DFT results

NaVN2 (space group I-42d) was studied in HSEsol, where its computed minimum vertical gap between the valence and conduction bands equals 2.60 eV, its crystallographic density Dx equals 3.23 g cm⁻³ and its energy above the lowest-energy combination of other phases equals 41 meV atom⁻¹.
(NH4)2Pb2BiTe3F3 (space group R3m) was studied in hybrid DFT (HSE06), where its computed minimum vertical gap between the valence and conduction bands equals 1.74 eV.
Within hybrid DFT (HSE06), SrLaZrTaO4N2 (space group P21) is found to have a computed minimum vertical gap between the valence and conduction bands of 3.34 eV, a computed Eg (with SOC) of 3.13 eV, a crystallographic density Dx of 7.26 g cm⁻³ and an energy above the lowest-energy combination of other phases of 43 meV atom⁻¹.
Experiment gives NbON (P21/c) a band gap of 2.1 eV (film). Within DFT (r2SCAN), baddeleyite-type NbON (space group P21/c) is found to have a computed minimum vertical gap between the valence and conduction bands of 2.11 eV.